First-principles data

At the PW91 level, AgScSb$_{2}$O$_{7}$ (space group I$\bar{4}$m2) (at 2.5 GPa) shows a volume of 14.4 Å³/atom.
At the PBEsol level, PdCo2GeSi2 (space group P4mm) (at 4 GPa) shows a volume of 12.2 Å³/atom.
According to PBE, Si$_{2}$CGe (space group P$\bar{4}$m2) (+1% biaxial strain in the (001) plane) has a volume of 15.5 Å³/atom.
At the SevenNet-0+D3(BJ) (machine-learned potential) level, barium strontium titanium oxide (BaSrTi$_{2}$O$_{6}$) (space group Cm) (-1% uniaxial strain along [010]) shows a volume of 12.5 Å³/atom.
At the MACE-MPA-0 (machine-learned potential) level, GeSiN$_{2}$O (space group Cc) (+0.5% biaxial strain in the (001) plane) shows a volume of 13.3 Å³/atom.
According to PBEsol, ZnSiN$_{2}$ (space group P3m1) (+1% uniaxial strain along [0001]) has a volume of 10.5 Å³/atom.
According to LDA, AlB2N3 (space group Fmm2) (at 1 GPa) has a volume of 9.4 Å³/atom.
At the PBE level, tin germanide (SnGe$_{7}$) (space group Pmm2) shows a volume of 25.5 Å³/atom.
At the PET-OMAD-S (machine-learned potential) level, hafnium tantalum aluminum carbide (HfTaAlC) (space group P6$_{3}$mc) shows a volume of 15.1 Å³/atom.
At the LDA level, SiGe (space group Pmma) shows a volume of 20.6 Å³/atom.
According to SevenNet-l3i5 (machine-learned potential), Ag$_{3}$Sn intermetallic (space group P$\bar{6}$m2) has a volume of 20.3 Å³/atom. Experimentally, Ag3Sn (Pmmn) has a volume of 18.49 Å³/atom (diffraction).
According to PBEsol, SrAl2HfO6 (space group Imm2) has a volume of 10.3 Å³/atom.
According to PBE, PbC3O8 (space group Cmmm) has a volume of 10.4 Å³/atom.
According to PBE, Fe$_{3}$CdSn intermetallic (space group R3m) (-1.5% biaxial strain in the (0001) plane) has a volume of 15.8 Å³/atom.
At the PBEsol level, MgZnO2 (space group P3m1) (P3m1 order with 17% unlike pairs) shows a volume of 11.9 Å³/atom.
According to rev-vdW-DF2, WO$_{2}$F$_{2}$ (space group Pmc2$_{1}$) (+1% biaxial strain in the (100) plane) has a volume of 19.9 Å³/atom.